compound	symmetry	system	functional	remark	cell volume per atom [Å³/atom]	measured
high tridymite (silicon(IV) oxide)	-	-	DFT-PBE	-	17.3	volume 15.23 Å³/atom (diffraction)
iridium cobalt nickel silicide Ir₂CoNi₅Si₈	Pm	-	GFN1-xTB (tight binding)	doubtful: it relaxed to a cell whose proportions differ from the given one's by over 8%	14.0	-
AuSn2	Fm-3m	-	DFT-r2SCAN	-	25.3	AuSn2 (Pbca): volume 23.88 Å³/atom (diffraction)
GdPd₃ intermetallic	Pm-3m	-	MACE-MPA-0 (machine-learned potential)	-	18.1	volume 16.98 Å³/atom (diffraction)
OsSeTe	Pmn2₁	-	DFT-PBE	-	21.3	-
potassium cadmium zinc arsenide K₂CdZnAs₂	P-6m2	-	DFT-r2SCAN	-	28.2	-
As₄Be₂SbTa	Pmm2	-	MACE-MPA-0 (machine-learned potential)	-	22.3	-
sodium lithium hydride NaLi₂H₃	P-3m1	+1% uniaxial strain along [11-20]	DFT-PBEsol	-	9.9	-
wurtzite beryllium selenide	P6₃mc	+3% biaxial strain in the (0001) plane	DFT-r2SCAN	-	18.2	-
Li₂MgO₆Si₂	R-3	at 12 GPa	rigid-ion Morse (force field)	-	8.5	-
AlSb (aluminium antimonide)	-	-	DFT-PBE	-	30.1	volume 28.86 Å³/atom (diffraction)
magnesium indium oxide Mg₂In₂O₅	P6₃/mmc	+2% biaxial strain in the (11-20) plane	DFT-PBE	-	13.7	-
Cr₂In intermetallic	I4/mmm	-	DFT-PBEsol	-	14.1	-
lanthanum ruthenium cadmium boride LaRu₂Cd₂B	P4/mmm	+1.5% biaxial strain in the (001) plane	DFT-PBEsol	-	18.2	-
lead gallium telluride Pb₂Ga₂Te₅	Cm	-	DFT-PBEsol	-	32.5	-
ordered Sn₀.₂₅Si₀.₂₅Ge₀.₅	R-3m	+1.5% biaxial strain in the (0001) plane	GFN1-xTB (tight binding)	-	26.1	-
Sn2SeS	Pmc21	-	DFT-PBEsol	-	24.5	-
NiAl₂ intermetallic	P-3m1	-	DFT-PBEsol	-	13.5	-
BiSbTe₃	Cm	-	PBE+D3(BJ)	-	32.5	-
Eu₂MnZn₄ intermetallic	P4/nmm	-	PBE+U	-	21.9	-
PtBi₂ (platinum dibismuthide)	P31m	-	DFT-r2SCAN	-	26.8	PtBi2 (Pa-3): volume 25.09 Å³/atom (diffraction)
bismuth iron scandium oxide Bi₂FeScO₆	P4/mmm	-	SevenNet-0 (machine-learned potential)	-	12.9	-
K2CoNiF6	Fm-3m	-	PBE+U	-	13.7	-
AlAs₂In₃P₂	R3m	-1.5% uniaxial strain along [1-100]	PET-MAD-S 1.6 (machine-learned potential)	-	25.5	-
ordered Ge₀.₅Sn₀.₅Se₂	Imma	-	MACE-MPA-0 (machine-learned potential)	-	25.9	-
ordered W₀.₅Mo₀.₅Se₂	Pmma	+1% biaxial strain in the (100) plane	MACE-MPA-0+D3(BJ) (machine-learned potential)	-	20.9	-
barium oxide Ba₂O₃	I4₁md	-	DFT-PBEsol	-	18.4	-
ordered Hf₀.₅Zr₀.₅O₂	P-4m2	-	DFT (LDA)	-	10.7	-
Hf₃S₄Se₂	P-3m1	P-3m1 order with 17% unlike pairs	PET-MAD-S 1.6+D3(BJ) (machine-learned potential)	-	23.2	-
A7 elemental antimony	-	-	SCAN	-	30.0	volume 29.99 Å³/atom (78 K, diffraction)
iron nickel boride FeNiB₂	Amm2	-0.5% biaxial strain in the (001) plane	MACE-MPA-0 (machine-learned potential)	-	7.8	-
hcp aluminium	-	-	DFT-PBE	-	16.6	Al (Fm-3m): volume 16.41 Å³/atom (diffraction)